Formula & Symmetry & Case & experimental value & Method & Result \\
\hline
Ca4ZnO5 & I4 & (001) surface & - & DFT-r2SCAN & surface energy per unit area 0.77 J/m2 \\
HfPd5 & Cmmm & (131) surface & - & r²SCAN+rVV10 & surface energy per unit area 2.01 J/m2 \\
Zn2SiO4 & R-3 & (11-20) surface & - & DFT-r2SCAN & surface energy per unit area 1.13 J/m2 \\
Y2Pt7Ga12 & P-6 & - & - & DFT-r2SCAN & calculated VBM–CBM gap 0.00 eV \\
CaAl2O4 & P6_322 & - & - & r²SCAN+rVV10 & net magnetization 0.00 Bohr magnetons per atom \\
Ba2Cu2O3 & C2/m & - & - & r²SCANh & net magnetization 0.00 Bohr magnetons per atom \\
CsCl-type OsAl & - & (310) surface & - & DFT-r2SCAN & surface energy per unit area 2.83 J/m2 \\
Ca16Cr15AsO48 & P-1 & - & - & r²SCAN+U & calculated VBM–CBM gap 0.31 eV \\
TiNb3O6 & R-3 & - & - & r²SCAN, for its lowest face & surface formation energy per unit area 0.92 J/m2; ionisation energy (IE) for this crystal face 4.63 eV \\
KTP-type AgTiO(PO4) & - & (100) surface & - & DFT-r2SCAN & ionization energy 7.58 eV \\
Heusler LiNi2Ge & Fm-3m & - & - & DFT-r2SCAN & majority-minus-minority spin polarisation of the current 0.00 %; lowest intraband plasma frequency over all polarization directions 6.52 eV; highest Drude plasma frequency along any direction 6.52 eV; resistivity–mean free path product 6.7 10⁻¹⁶ Ω m²; ρ × λ (best axis) 6.7 10⁻¹⁶ Ω m²; ρλ along the worst axis 6.7 10⁻¹⁶ Ω m² \\
ZrOsSi & Pnma & (101) surface & - & the study of adsorption in HSE06 (starting from r²SCAN's structures) & hydrogen adsorption energy calculated with the HSE06 hybrid functional -1.289 eV \\
RbIn11(PF6)12 & P-3m1 & - & - & DFT-r2SCAN & formation enthalpy -2.66 eV per atom \\
Y6Co2Hg & Immm & (100) surface & - & DFT-r2SCAN & WF 2.89 eV \\
MgZr3N4 & Pm-3m & - & - & DFT-r2SCAN & volume per atom 11.7 Å³/atom \\
Rh18Zn10SnB8 & P4/mbm & - & volume = 12.20 Å³/atom (diffraction) & DFT-r2SCAN & volume per atom 12.3 Å³/atom \\
Nb2B3 & Cmcm & (131) surface & - & DFT-r2SCAN & surface energy per unit area 2.55 J/m2 \\
ordered In0.75Ga0.25P & P-43m & point defect Sn_P & - & the study of a defect (r²SCAN, against HSE06's band edges) & defect formation enthalpy at mid-gap EF under the growth conditions most favourable to the defect 1.29 eV \\
Rb2AgTaS4 & Fddd & - & - & DFT-r2SCAN & high-frequency dielectric constant ε∞ (r2SCAN) 3.70 \\
Ca11Si9As16 & P1 & - & - & DFT-HSE06 & formation enthalpy -0.80 eV per atom \\
PrNi2Ge2 & I4/mmm & (001) surface, no spin & - & DFT-r2SCAN & surface energy per unit area 1.40 J/m2 \\
Ca3Ga2Si3O12 & Ia-3d & - & - & r²SCAN+U, at the ground state's structure & estimated depth of the Ce³⁺ 5d level below the conduction band edge 1.09 eV \\
SrIr2Ge2 & I4/mmm & (001) surface & - & the study of adsorption in the RPA (on RPBE's orbitals and structures) & E_top − E_other for CO (RPA, most favorable other site) -0.01 eV \\
6R-CaGe2 & R-3m & - & - & r²SCAN+rVV10 & net magnetization 0.00 Bohr magnetons per atom \\
LiBiTe2 & R-3m & - & - & r²SCAN+rVV10 & volume per atom 29.3 Å³/atom \\
BaPd2Ge & Pmmn & (100) surface & - & learned potential, on a structure that it relaxed and DFT didn't & E_ads of CO (MLIP energy and geometry, no DFT relaxation) -1.23 eV \\
Ti3InC4 & Pm-3m & (211) surface & - & DFT-r2SCAN & WF 3.90 eV \\
Bi8Cd16TaSb7O48 & R3 & - & - & r²SCANh & formation enthalpy -1.45 eV per atom \\
NiSeO4 & Cmcm & - & - & r²SCAN+U, with faces that a learned potential relaxed and DFT didn't & 5 nm particle formation energy from slabs optimized with a machine learning potential rather than DFT -0.913 eV per atom \\
MgZnSe2 & R3m & - & - & DFT-HSE06 & net magnetization 0.00 Bohr magnetons per atom \\
Er2CI2 & P-3m1 & - & - & r²SCAN+D4 & formation enthalpy -1.22 eV per atom \\
ScTa4C4 & I4/m & (001) surface & - & the study of adsorption in HSE06 (starting from r²SCAN's structures) & oxygen adsorption energy calculated with the HSE06 hybrid functional -1.824 eV \\